Calculated properties

Formula; Symmetry; Case; Theory; Remark; Ionization energy [eV]; lab value
AlGaAs₂; P3m1; (112̄0) facet, film thickness 10.0 Å; PBE+D4; -; 5.26; -
Mo₂ZrO₈; P3̄m1; freestanding sheet, 1 monolayer; LDA; -; 9.09; -
Al₃PAs₂; I4̄m2; (100) facet, film thickness 6.0 Å; PBE; -; 5.42; -
Sn₂Ge₂S₃Te; Pm; freestanding sheet, 1 monolayer; rev-vdW-DF2; doubtful; 4.76; -
orthorhombic SnSe; Pnma; freestanding sheet, 1 monolayer; HSE06@PBE; -; 4.67; SnSe (orthorhombic (GeS-type, Pnma)): ionisation energy = 4.92 eV ((100) face, XPS secondary cut-off)
alpha-GeSe; -; freestanding sheet, 1 monolayer; SCAN; -; 4.63; GeSe (orthorhombic layered, Pnma): ionisation energy = 5.48 eV (XPS)
Ta₂O₅; Cmmm; (010) facet, film thickness 19.5 Å; r2SCAN; -; 5.87; -
WMoS4; Pmma; sheet, 1 layer; LDA; -; 6.07; -
Bi₂PbTe₄; -; freestanding sheet; PBEsol; -; 5.40; -
SnSi₂Ge₃; I4̄m2; (100) facet, H-terminated 8.1 Å slab; PBE; -; 4.34; -
B₆As; R3̄m; (0001) facet, film thickness 7.9 Å; PBEsol; -; 5.58; -
phenacite-type Ge₃N₄; -; (0001) facet, film thickness 7.7 Å; PBE0@PBE; -; 7.20; -
AlBN2; Pmc21; (010) surface, 5.0 Å film; HSE06; -; 6.90; -
RbAuS; -; (100) film, about 10 Å thick; HSE06; -; 4.83; -
SnSSe; C2/m; freestanding sheet, 1 monolayer; HSE06@PBE; -; 6.61; -
HfZr3S8; P-3m1; sheet, 2 layers; LDA; -; 6.53; -
ZnHg₂Mg₂Te₅; Cm; (010) facet, film thickness 6.8 Å; PBEsol; -; 5.26; -
GaN; -; (10-10) film, about 8 Å thick, with In for the outermost Ga; LDA; -; 5.14; -
Al₄GaP₃As₂; R3m; (112̄0) facet, film thickness 7.9 Å; WC; -; 5.39; -
SnBaS₂; P2₁/c; (010) facet, film thickness 11.9 Å; AM05; -; 3.31; -
delafossite AgInO2; R-3m; (11-20) surface, 6.6 Å film; LAK; -; 5.35; -
epsilon-InSe; -; freestanding sheet, 1 monolayer; r2SCAN+rVV10; -; 6.31; -
fluorite CdF₂; -; (111) facet, film thickness 9.5 Å; PBE; -; 8.28; CdF2 (Fm-3m): ionisation energy = 11.7 eV (photoemission threshold, Ar-sputtered and annealed surface, UPS)
AlGaS₃; Cm; (010) facet, film thickness 5.4 Å; PBEsol; -; 5.94; -
InS; P6̄m2; freestanding sheet, N = 4 layers; PBE+D3(BJ); -; 5.88; -
alpha-quartz GeO₂; P3₁21; (0001) facet, film thickness 9.5 Å; HSE06@PBE; -; 9.61; -
AlGa₄As₅; Cm; (010) facet, film thickness 6.1 Å; PBE; -; 5.10; -
GaNaSe₂; I4/mcm; (101) facet, film thickness 7.4 Å; PBE0@PBE; -; 6.44; -
CdH₂O₂; P3̄m1; freestanding sheet, N = 3 layers; optB88-vdW; -; 4.54; -
TiHfO₄; C2/m; (001) facet, film thickness 19.4 Å; r2SCAN; -; 7.00; -
Zn₅S₄Se; Imm2; (100) facet, film thickness 7.7 Å; r2SCAN; -; 6.25; -
Al₂PAs; R3m; (112̄0) facet, film thickness 9.9 Å; PBE; -; 5.48; -